DFT results

Compound  Space group  System  Theory  Remark  Formation energy [eV per atom]  experiment
HgCuAgSiSe4  No. 82  -  optPBE-vdW  -  -0.24  -
Co2NiAg  P21/m  -  PBEsol  -  0.29  -
C18H10Cl2P2O4  No. 14  -  r²SCAN+D3(BJ)  -  -0.18  -
L21 AlCo2Ti  -  -  PET-OMat-S (machine-learned potential)  -  -0.62  formation enthalpy -220 kJ/mol, or -0.57 eV/atom (powder, 298 K, high-temperature direct synthesis calorimetry)
CdSn2PbS4  No. 10  -  r2SCAN  -  -0.51  -
Nb2GaAlO8  No. 8  -  TPSS  doubtful: it includes the strain energy of another functional's geometry  -2.64  -
Sn2Ta2O7  C2/m  -  LDA  -  -2.66  -
SnLi2MgSe4  No. 82  -  PBEsol+SOC  -  -0.92  -
RuTaHf2  No. 123  -  PBEsol  -  -0.32  -
V3Cr3Sb2  R32  -  RPA@r²SCAN  -  -0.13  -
Pt3W  No. 123  -  r2SCAN  -  -0.23  -
CdMnTe2  Cm  -  MACE-MPA-0+D3(BJ) (machine-learned potential)  -  -0.21  -
TaNb3Fe8  R3m  spins ferromagnetic  mBEEF  doubtful: it includes the strain energy of another functional's geometry  -0.06  -
Pt7Zr4Ge6  No. 229  -  LDA  doubtful: it includes the strain energy of another functional's geometry  -0.76  -
Ga2Au2HfMg2  No. 166  -  HSE06  doubtful: it includes the strain energy of another functional's geometry  -0.44  -
C2H10N2S5  No. 18  -  LAK  doubtful: it includes the strain energy of another functional's geometry  -0.22  -
AgGdOTe  No. 129  -  MACE-MPA-0 (machine-learned potential)  -  -1.89  -
Nb2BiKO6  No. 121  -  vdW-DF-C09  -  -2.42  -
GaMnTaC  No. 187  -  r2SCAN  doubtful  -0.34  -
SnMn3  No. 194  -  PBEsol  -  0.10  -
SnVW2S8  No. 156  -  rev-vdW-DF2  -  -0.64  -
Rb3FeO4  I4/mmm  -  HSE06  -  -1.18  -
Ca2Sr2Si3GeN4  No. 6  -  PBEsol  -  -0.80  -
HfSn2S6  P-31m  -  HSE06  doubtful: it includes the strain energy of another functional's geometry  -0.79  -